CuO (space group P42/mmc), +4.5% shear strain between [110] and [001]
functional: r2SCAN
remark: without LO-TO splitting
top zone-centre optical mode: 535 1/cm
experiment: unstrained CuO (monoclinic (tenorite), C2/c): highest zone-centre phonon = 625 cm⁻¹ (powder, 300 K, Raman spectroscopy)

ordered ZnSe0.5Te0.5 (space group P3m1), applied [1-100]–[0001] shear of +4.5%
functional: PBEsol
remark: without LO-TO splitting
top zone-centre optical mode: 212 1/cm

HfSiC2 (space group Cm)
functional: PET-OMAD-S (machine-learned potential)
remark: without LO-TO splitting
top zone-centre optical mode: 818 1/cm

TlAg2I3 (space group Cmcm), fixed CsAg2I3 cell
functional: SevenNet-0 (machine-learned potential)
remark: without LO-TO splitting
top zone-centre optical mode: 135 1/cm

HfNb4C2N3 (space group R-3m)
functional: PET-MAD-S 1.6 (machine-learned potential)
remark: without LO-TO splitting
top zone-centre optical mode: 620 1/cm

MgZn2S3 (space group P3m1), +3% biaxial strain in the (0001) plane, other dimensions held
functional: LDA
remark: without LO-TO splitting
top zone-centre optical mode: 363 1/cm

vacancy-ordered double perovskite cesium hexachloroplatinate(IV)
functional: PBEsol
remark: without LO-TO splitting
top zone-centre optical mode: 334 1/cm
experiment: highest zone-centre phonon = 335 cm⁻¹ (powder, Raman)

t-tellurium
functional: PBE+D3(BJ)
remark: without LO-TO splitting
top zone-centre optical mode: 125 1/cm
experiment: highest zone-centre phonon = 144 cm⁻¹ (crystalline tellurium (helical chains), Raman spectroscopy)

VFe2Al (space group Fm-3m), under uniaxial strain of -4.5% in the [001] direction
functional: r2SCAN
remark: without LO-TO splitting
top zone-centre optical mode: 434 1/cm

GeSi11 (space group P3m1)
functional: SevenNet-l3i5 (machine-learned potential)
remark: without LO-TO splitting
top zone-centre optical mode: 437 1/cm

AlB2-type hafnium diboride (space group P6/mmm), under uniaxial strain of +0.8% in the [0001] direction
functional: MACE-MPA-0 (machine-learned potential)
remark: without LO-TO splitting
top zone-centre optical mode: 724 1/cm

fluorite-type cobalt disilicide, (001) in-plane biaxial strain of +2.4%
functional: PBE
remark: without LO-TO splitting
top zone-centre optical mode: 352 1/cm